Calculated properties

Calculations on rhombohedral ScGaB₂O₆ in R3̄ with GGA-PBEsol yield a low-frequency dielectric constant of 12.6.
Calculations on rhombohedral hexalithium uranate (Li₆UO₆) in R3̄m (+3% (0001) biaxial strain, out-of-plane dimension fixed) with GGA-PBEsol yield a low-frequency dielectric constant of 7.6.
With GGA-PBEsol, we obtain for rhombohedral lithium nitrate (LiNO₃) in R3̄c (ε_[11̄00] = +0.5%, uniaxial) a low-frequency dielectric constant of 7.1.
Calculations on trigonal Ca₂HgO₃ in P3̄m1 with GGA-PBEsol yield a low-frequency dielectric constant of 21.0.
Calculations on double perovskite Ba₂MgUO₆ (+3% (111) biaxial strain, out-of-plane dimension fixed) with GGA-PBEsol yield a low-frequency dielectric constant of 33.6.
With GGA-PBEsol, we obtain for tetragonal InAlSe₂ in I4̄2d a low-frequency dielectric constant of 27.3.
Calculations on Na4CdAs2 in R-3m with GGA-PBEsol (remark: doubtful) yield a low-frequency dielectric constant of 10.5.
Calculations on rhombohedral sodium chromate(VI) (Na₂CrO₄) in R3̄ (+1% (0001) biaxial strain, out-of-plane dimension fixed) with r²SCAN yield a low-frequency dielectric constant of 6.5.
Calculations on Sr2AuBiO6 in C2/m with GGA-PBEsol yield a low-frequency dielectric constant of 16.7.
With GGA-PBEsol, we obtain for tetragonal CsKCa₂As₂ in P4mm a low-frequency dielectric constant of 14.1.
Calculations on RbAgC2 in P42/mmc with GGA-PBEsol yield a low-frequency dielectric constant of 6.6.
Calculations on Mg2GaBiO6 in R3 with GGA-PBEsol yield a low-frequency dielectric constant of 13.9.
With GGA-PBEsol, we obtain for cubic CsSrH₃ in Pm3̄m (+2% [001] uniaxial strain, lateral dimensions fixed) a low-frequency dielectric constant of 19.2.
With GGA-PBEsol, we obtain for alpha-Y2Si2O7 in P-1 (+0.5% uniaxial strain along [001]) a low-frequency dielectric constant of 13.8.
With GGA-PBEsol, we obtain for orthorhombic In₂Al₂B₃N₇ in Imm2 a low-frequency dielectric constant of 13.9.
Calculations on tetragonal silver(I) perrhenate (AgReO₄) in I4₁cd with r2SCAN+D3(BJ) yield a low-frequency dielectric constant of 6.4.
Calculations on rhombohedral rubidium dibromoiodate (RbIBr₂) in R3̄m with GGA-PBEsol yield a low-frequency dielectric constant of 5.6.
Calculations on rhombohedral MgLu₂SiO₆ in R3̄ with GGA-PBEsol yield a low-frequency dielectric constant of 25.1.
Calculations on tetragonal MgCu₂I₄ in I4̄2m with GGA-PBEsol yield a low-frequency dielectric constant of 6.5.
Calculations on tetragonal Li₄UO₅ in I4/m (+0.75% equibiaxial strain in (001)) with r²SCAN yield a low-frequency dielectric constant of 16.5.
With r2SCAN+D3(BJ), we obtain for monoclinic scandium orthoaluminate (ScAlO₃) in P2₁/m a low-frequency dielectric constant of 9.6.
With GGA-PBEsol, we obtain for wurtzite zinc monosulfide (initial structure: wurtzite) a low-frequency dielectric constant of 8.8. As measured, ZnS (F-43m) has a static permittivity of 8.9 (300 K, oscillator fit to infrared reflectivity).
With GGA-PBEsol, we obtain for K2O in R-3m (remark: doubtful) a low-frequency dielectric constant of 6.8. When K2O (Fm-3m) is measured, the static permittivity is 16 (at 450 MHz).
Calculations on tetragonal Cd₃Mg₂S₃Te₂ in I4̄m2 with GGA-PBEsol (remark: doubtful) yield a low-frequency dielectric constant of 9.5.
Calculations on hexagonal NaTaO₂ in P6₃/mmc with GGA-PBEsol yield a low-frequency dielectric constant of 10.4.
Calculations on monoclinic Y₂ScInN₄ in C2/m with GGA-PBEsol yield a low-frequency dielectric constant of 48.9.
Calculations on polar orthorhombic zirconium(IV) oxide with GGA-PBEsol yield a low-frequency dielectric constant of 25.9. As measured, ZrO2 (phase not stated) has a static permittivity of 25.
Calculations on orthorhombic sodium monouranate (Na₂UO₄) in Pbam (shear strain of +3% between the [010] and [100] directions) with GGA-PBEsol yield a low-frequency dielectric constant of 10.8.
Calculations on BaHSeBr in P63mc with N12 yield a low-frequency dielectric constant of 8.7.
With r²SCAN, we obtain for SiO2 in Ia-3d a low-frequency dielectric constant of 3.4. Experiment gives SiO2 (amorphous, quartz glass) a static permittivity of 3.8.
With GGA-PBEsol, we obtain for ZnCdSe4 in P21/c (remark: doubtful) a low-frequency dielectric constant of 22.5.
With GGA-PBEsol, we obtain for wolframite-type indium orthotantalate (-3% [100] uniaxial strain, lateral dimensions fixed) a low-frequency dielectric constant of 17.1.